Simulation summary

PBE predicts that SnSi$_{11}$ (No. 8) (-1.5% uniaxial deformation along [001]) has a lattice constant a of 17.21 angstrom, a cell length b of 3.936 angstrom, a lattice parameter c of 7.757 angstrom, a calculated density of 2.774 g/cc, a mean nearest-neighbor separation of 2.369 angstrom and a shortest Si nearest-neighbour distance of 2.337 angstrom.
PBE+D3(BJ) predicts that β-BiI (biaxially strained by +2.4% in the (100) plane) has a hole effective mass m$_{h}$* harmonically averaged over directions of 0.220 m₀, an elastic strain energy of 4.268 meV/atom and an average of the two in-plane principal stresses (tension taken as positive) of 0.706 GPa.
Measurements on unstrained InCuSe2 (I-42d) find a highest zone-centre phonon of 212 cm⁻¹ (unpolarised far-infrared reflectivity). PBE gives chalcopyrite InCuSe$_{2}$ (No. 122) (-1% uniaxial deformation along [001]) (remark: without LO-TO splitting) an ω$_{max}$(Γ) of 197 cm-1.
SCAN gives AlBN$_{2}$ (No. 160) (+0.5% uniaxial deformation along [0001]) (remark: doubtful) a hole effective mass m$_{h}$* harmonically averaged over directions of 0.676 m₀.
HSEsol gives TiSnSi2O8 (P3) (at 4.5 GPa) a calculated band gap E$_{g}$ of 5.42 eV.
PBE gives a 2D slab of Mn$_{2}$P$_{2}$S$_{3}$Te$_{3}$ (under an in-plane biaxial strain of +4%) a near-Fermi-level density of states (DOS, window half-width ≈ 0.2 eV) of 0.372 states/eV per atom, a degree of spin polarisation around E$_{F}$ of 62.07 % and a largest on-site spin moment of 3.960 μB.
SCAN predicts that ZrCu (No. 8) has a near-Fermi-level density of states (DOS, window half-width ≈ 0.2 eV) of 0.915 states/eV per atom.
r2SCAN predicts that CaCl2-type VO$_{2}$ (No. 58) (remark: doubtful: it includes the strain energy of another functional's geometry) has a total-energy difference E − E_C2/m of 4.94 meV/atom.
PW91 gives Nb$_{2}$Ti$_{3}$N$_{5}$ (No. 166) (biaxially strained by -3.6% in the (10$\bar{1}$0) plane) a near-Fermi-level density of states (DOS, window half-width ≈ 0.2 eV) of 0.411 states/eV per atom.
r2SCAN gives tetragonal ZrOS (P4/nmm) (+1% uniaxial strain along [110]) an electron effective mass m* of 0.43 m₀.
PBEsol gives VTa$_{3}$O$_{10}$ (No. 6) (biaxially strained by +0.75% in the (100) plane) an elastic strain energy of 1.992 meV/atom and an average of the two in-plane principal stresses (tension taken as positive) of 3.241 GPa.
PBE gives HfNb3Si4 (Pmmm) (at 4 GPa) a near-Fermi-level density of states (DOS, window half-width ≈ 0.2 eV) of 0.475 states/eV per atom.